{"compound": "O3SrTi", "space_group": "P4mm", "system": "biaxial ε∥ = +1.6%, (001) plane", "method": "r2SCAN", "atomic volume [Å^3/atom]": 12.2, "experiment": "unstrained O3SrTi (Pm-3m): volume = 11.85 Å³/atom (diffraction)"}
{"compound": "rocksalt CTi", "space_group": "Fm-3m", "method": "PBEsol", "remark": "without LO-TO splitting", "highest Γ-point phonon frequency [cm^-1]": 542}
{"compound": "GaAlAsSb", "space_group": "R3m", "system": "+1% biaxial strain in the (0001) plane", "method": "PBE", "remark": "without LO-TO splitting", "highest Γ-point phonon frequency [cm^-1]": 339}
{"compound": "GeNi2Si", "space_group": "Pmn21", "system": "-1% strain applied along the [100] axis", "method": "PBE", "unit-cell edge length a [angstrom]": 3.357, "cell length b [angstrom]": 5.355, "c-axis lattice parameter [angstrom]": 5.762, "mass density [g/cm^3]": 6.992, "mean nearest-neighbor separation [angstrom]": 2.323, "minimum first-shell distance around Ge [angstrom]": 2.368}
{"compound": "Ga4SSe2Te", "space_group": "P3m1", "system": "P3m1 chemical order, 12% hetero-pairs", "method": "PBE+D3(BJ)", "energy per atom referenced to the P3m1-ordered phase with 25% unlike pairs [meV per atom]": 0.084}
{"compound": "MoN3W2", "space_group": "Immm", "system": "at the lattice parameters of Hf2MoN3", "method": "r2SCAN", "computed energy band gap [eV]": 0.00}
{"compound": "BaGe", "space_group": "P63/mmc", "system": "initially wurtzite", "method": "PET-OMAD-S (machine-learned potential)", "energy relative to the Cmcm phase [meV per atom]": 819.7}
{"compound": "AuCuSn2", "space_group": "P-3m1", "system": "+1.5% strain applied along the [0001] axis", "method": "PBEsol", "atomic volume [Å^3/atom]": 20.4}
{"compound": "MnV", "space_group": "P-6m2", "method": "PBEsol", "magnetization M [μB/atom]": 0.70}
{"compound": "AlCd2Pd", "space_group": "Pm", "method": "PBEsol", "average nearest-neighbor distance at the 10-coordinate Pd site [angstrom]": 2.795}
{"compound": "C4TiVZr2", "space_group": "Pmmm", "system": "+2% strain applied along the [100] axis", "method": "PBE", "atomic volume [Å^3/atom]": 11.6}
{"compound": "Al7Ga2P3As6", "space_group": "Cm", "system": "-4.5% uniaxial strain along [100]", "method": "PBEsol", "orientationally averaged effective hole mass (harmonic average) [m₀]": 0.237, "strain energy Es [meV per atom]": 15.94, "uniaxial stress σ (positive in tension) [GPa]": -4.985}